GGA-PBEsol predicts that K2 S1 (space group Fm-3m) has a volume of 32.6 Å³/atom. Experimentally, K2 S1 (Fm-3m) has a volume of 33.65 Å³/atom (diffraction).
r²SCAN gives NaCl-type ZnSe a volume of 18.8 Å³/atom. In the lab, ZnSe (F-43m) shows a volume of 22.55 Å³/atom (diffraction).
MS2 predicts that 3C-SiC (space group F-43m) has a volume of 10.3 Å³/atom. In experiments on SiC (F-43m), the volume is 10.35 Å³/atom (diffraction).
r²SCAN predicts that C54 TiSi2 (ε_biax = -2% in the (001) plane) has a volume of 13.5 Å³/atom. Experimentally, unstrained TiSi2 (Fddd) has a volume of 14.14 Å³/atom (diffraction).
GGA-PBEsol predicts that rock-salt SnSe (space group Fm-3m) has a volume of 26.2 Å³/atom. When it is measured, the volume is 27.27 Å³/atom (diffraction).